{"compound": "BaPdO₂", "space_group": "Cmcm, No. 63", "method": "DFT-r2SCAN", "E_form [eV/atom]": -1.80}
{"compound": "Fe(H2PO2)3", "space_group": "R-3", "method": "r2SCAN+rVV10", "E_form [eV/atom]": -1.21}
{"compound": "AgNi(SO₄)₂", "space_group": "C2/m, No. 12", "method": "r2SCAN+U", "E_form [eV/atom]": -1.31}
{"compound": "USnTe", "space_group": "P4/nmm, No. 129", "method": "r2SCAN+rVV10", "E_form [eV/atom]": -0.75}
{"compound": "AuAlSe₂", "space_group": "Ibam, No. 72", "method": "r2SCAN+rVV10", "E_form [eV/atom]": -0.64}
{"compound": "SnP", "space_group": "I4mm, No. 107", "method": "DFT-r2SCAN", "E_form [eV/atom]": -0.01}
{"compound": "Sc₈N₅", "space_group": "R3̄m, No. 166", "method": "DFT-r2SCAN", "E_form [eV/atom]": -1.67}
{"compound": "ZnMo₂O₇", "space_group": "P2₁, No. 4", "method": "DFT-r2SCAN", "E_form [eV/atom]": -1.97}
{"compound": "pyrochlore Y₂Ge₂O₇", "space_group": "Fd3̄m, No. 227", "method": "DFT-r2SCAN", "E_form [eV/atom]": -2.85}
{"compound": "Ag₂Mo₃Te₃O₁₆", "space_group": "C2, No. 5", "method": "DFT-r2SCAN", "E_form [eV/atom]": -1.47}
{"compound": "Nowotny–Juza LiZnN", "method": "DFT-r2SCAN", "E_form [eV/atom]": -0.39, "expt.": "formation enthalpy -137 kJ/mol (powder, high-temperature oxide melt drop solution calorimetry)"}
{"compound": "SrAg2SnSe4", "space_group": "I222", "method": "r2SCAN+rVV10", "E_form [eV/atom]": -0.80}
{"compound": "LaYTe₃", "space_group": "Cmcm, No. 63", "method": "r2SCAN+rVV10", "E_form [eV/atom]": -1.78}
{"compound": "Cu₂CdGeTe₂Se₂", "space_group": "Fmm2, No. 42", "method": "r2SCAN+rVV10", "E_form [eV/atom]": -0.28}
{"compound": "Pb₄(CO₃)Cl₆·H₂O", "space_group": "P2₁/m, No. 11", "method": "r2SCAN+rVV10", "E_form [eV/atom]": -1.42}
{"compound": "Sr₃RuO₆", "space_group": "P1, No. 1", "method": "DFT-r2SCAN", "E_form [eV/atom]": -2.36}
{"compound": "BaCaFe₄O₈", "space_group": "P3̄1m, No. 162", "method": "r2SCAN+U", "E_form [eV/atom]": -2.19}
{"compound": "V2O3", "space_group": "Iba2", "method": "r2SCAN+U", "E_form [eV/atom]": -2.52, "expt.": "V2O3 (R-3c): formation enthalpy -296 kcal/mol, or -2.57 eV/atom (298 K)"}
{"compound": "SrMo3O6(PO4)2", "space_group": "P21/m", "method": "r2SCAN+U", "E_form [eV/atom]": -2.38}
{"compound": "BaSrNiWO₆", "space_group": "F4̄3m, No. 216", "method": "r2SCAN+U", "E_form [eV/atom]": -2.61}
{"compound": "Li₆WN₄", "space_group": "P4₂/nmc, No. 137", "method": "DFT-r2SCAN", "E_form [eV/atom]": -0.91}
{"compound": "Sr4FePtO8", "space_group": "Cmmm", "method": "r2SCAN+U", "E_form [eV/atom]": -2.36}
{"compound": "Sr₅Nb₅O₁₇", "space_group": "Pnnm, No. 58", "method": "DFT-r2SCAN", "E_form [eV/atom]": -3.19}
{"compound": "Ba₃LaInO₆", "space_group": "R3̄c, No. 167", "method": "DFT-r2SCAN", "E_form [eV/atom]": -2.82}